Computed values

* GaPd2 in P-62m, #189, with the lattice vectors of Ag2Ga: WC DOS near E_F (about ±0.2 eV) 0.466 states/eV per atom
* BaCaFeNbO6 in F-43m, on the lattice of SrCaFeNbO6: AM05 DOS near E_F (about ±0.2 eV) 0.255 states/eV per atom, spin polarisation of the electronic states near the Fermi level 8.38 %, largest single-site spin moment (m_max) 3.759 μB
* simple cubic Bi in Pm-3m, #221: PBEsol+D3(BJ) DOS near E_F (about ±0.2 eV) 0.508 states/eV per atom, Fermi-surface average of v_F 17.84 10⁵ m/s
* β-MoB in Cmcm, #63: r²SCAN DOS near E_F (about ±0.2 eV) 0.419 states/eV per atom, Fermi-surface average of v_F 6.090 10⁵ m/s, melting temperature T_m 2709 K; vs measured: melting point 2873 K (polycrystal, Pirani technique under helium)
* Ti2ZrN3 in I4/mmm, on the lattice of Hf2ZrN3: PBE DOS near E_F (about ±0.2 eV) 0.429 states/eV per atom
* Al3CuHf2 in Cm, #8: PBEsol DOS near E_F (about ±0.2 eV) 0.367 states/eV per atom
* TiSnTe4 in P-3m1, #164, at a pressure of 6 GPa: r2SCAN+rVV10 DOS near E_F (about ±0.2 eV) 0.372 states/eV per atom
* Hf3Zr2N5 in R-3m: PBEsol DOS near E_F (about ±0.2 eV) 0.317 states/eV per atom
* FeSe in P63/mmc, +1.5% uniaxial strain along [1-100], other dimensions held: LDA DOS near E_F (about ±0.2 eV) 1.108 states/eV per atom, Fermi-surface average of v_F 2.617 10⁵ m/s, spin polarisation of the electronic states near the Fermi level -32.61 %, largest single-site spin moment (m_max) 1.646 μB
* PtWS2Se2 in P2/m, #10: PBE DOS near E_F (about ±0.2 eV) 0.553 states/eV per atom
* ordered Pt2Si0.5Ge0.5 in P-6m2, #187, with the lattice vectors of Ni4SiGe: revPBE DOS near E_F (about ±0.2 eV) 0.360 states/eV per atom
* Sn2WS3Se3 in P3m1, #156: r2SCAN+rVV10 DOS near E_F (about ±0.2 eV) 0.177 states/eV per atom
* anti-CdI2-type Ti2O in P-3m1, +1.5% biaxial strain in the (0001) plane: PBEsol DOS near E_F (about ±0.2 eV) 0.365 states/eV per atom, energy relative to the unstrained structure 5.699 meV/atom, direction-averaged in-plane stress σ_ip (positive for tension) 5.104 GPa
* MoNbSe4 in P-6m2, #187: rVV10 DOS near E_F (about ±0.2 eV) 0.491 states/eV per atom
* ordered Ba0.25Ca0.75 in Fm-3m, #225: r²SCAN (remark: doubtful) DOS near E_F (about ±0.2 eV) 1.412 states/eV per atom, Fermi-surface average of v_F 2.419 10⁵ m/s
* Co5IrTi2 in Amm2, #38: r²SCAN DOS near E_F (about ±0.2 eV) 1.037 states/eV per atom
* ordered Sn0.25Si0.25Ge0.5 in P3m1, #156, -3% [11-20] uniaxial strain: LDA+SOC DOS near E_F (about ±0.2 eV) 0.082 states/eV per atom
* Cr2CaBaO6 in P4/mmm, #123, AFM, alternating (001) planes: r2SCAN+rVV10 DOS near E_F (about ±0.2 eV) 0.598 states/eV per atom, largest single-site spin moment (m_max) 1.928 μB
* Hf2CoCu in P4/mmm: PBE DOS near E_F (about ±0.2 eV) 0.826 states/eV per atom, Fermi-surface average of v_F 3.835 10⁵ m/s
* Nb2TaZrN4 in P-6m2, #187, -3% [0001] uniaxial strain: r²SCAN DOS near E_F (about ±0.2 eV) 0.248 states/eV per atom, energy relative to the unstrained structure 18.82 meV/atom, uniaxial normal stress (compression negative) -17.94 GPa
* γ-TiCu in P4/nmm, -0.75% uniaxial strain along [110]: revTPSS DOS near E_F (about ±0.2 eV) 0.615 states/eV per atom, Fermi-surface average of v_F 3.836 10⁵ m/s
* PdTiSi2 in P21/m, #11, biaxially strained by +1.2% in the (100) plane: PBEsol+SOC DOS near E_F (about ±0.2 eV) 0.338 states/eV per atom
* AlHf3C in Pm-3m, #221, with the lattice vectors of Ti3AlC: rSCAN DOS near E_F (about ±0.2 eV) 0.321 states/eV per atom
* Al3Cu2Rh in Fmm2, #42: PBEsol DOS near E_F (about ±0.2 eV) 0.382 states/eV per atom